PBE run on Ni2CuAl5 in Pm (remark: doubtful: it includes the strain energy of another functional's geometry) finished: E_form = -0.3 eV/atom
PBEsol run on Pb2OF2 in Cmmm finished: E_form = -1.7 eV/atom
PET-MAD-S 1.6 (machine-learned potential) run on InBN2 in P3m1 finished: E_form = 0.0 eV/atom
WC run on CdSnGe₂N₄ in Cm, monoclinic (remark: doubtful: it includes the strain energy of another functional's geometry) finished: E_form = 0.0 eV/atom
rev-vdW-DF2 run on Sc3AlB2N6 in Amm2 finished: E_form = -0.8 eV/atom
PBE run on YAP (yttrium orthoaluminate) finished: E_form = -3.3 eV/atom [measured: formation enthalpy -1813.4 kJ/mol (perovskite, 298 K)]
r²SCAN run on In₃As₂Sb in Pm, monoclinic finished: E_form = -0.3 eV/atom
SevenNet-l3i5 (machine-learned potential) run on Cu3S2Se in P-6m2 finished: E_form = -0.2 eV/atom
LDA run on HgPbSSe in Pmm2, orthorhombic (remark: doubtful: it includes the strain energy of another functional's geometry) finished: E_form = -0.4 eV/atom
PET-OMAD-S (machine-learned potential) run on ZrCu₂N₂ in P-3m1, trigonal finished: E_form = -0.5 eV/atom
PBE+D3(BJ) run on Bi₂SnSb₂Te₇ in P-3m1, trigonal finished: E_form = -0.2 eV/atom
MACE-MPA-0 (machine-learned potential) run on KTO in Cmcm, orthorhombic finished: E_form = -2.6 eV/atom [measured: KTaO3 (perovskite, Pm-3m): formation enthalpy -1408 kJ/mol (powder, calorimetry)]
r²SCAN run on SbTe in P-3m1, trigonal (remark: doubtful: it includes the strain energy of another functional's geometry) finished: E_form = -0.1 eV/atom
PET-OMat-S (machine-learned potential) run on Sc2AlY3N6 in P2/m finished: E_form = -1.6 eV/atom
SevenNet-0 (machine-learned potential) run on PbSiO₄ in F-43m, cubic finished: E_form = -1.6 eV/atom
PBEsol run on FeNi in C2/m, monoclinic (remark: doubtful: it includes the strain energy of another functional's geometry) finished: E_form = 0.0 eV/atom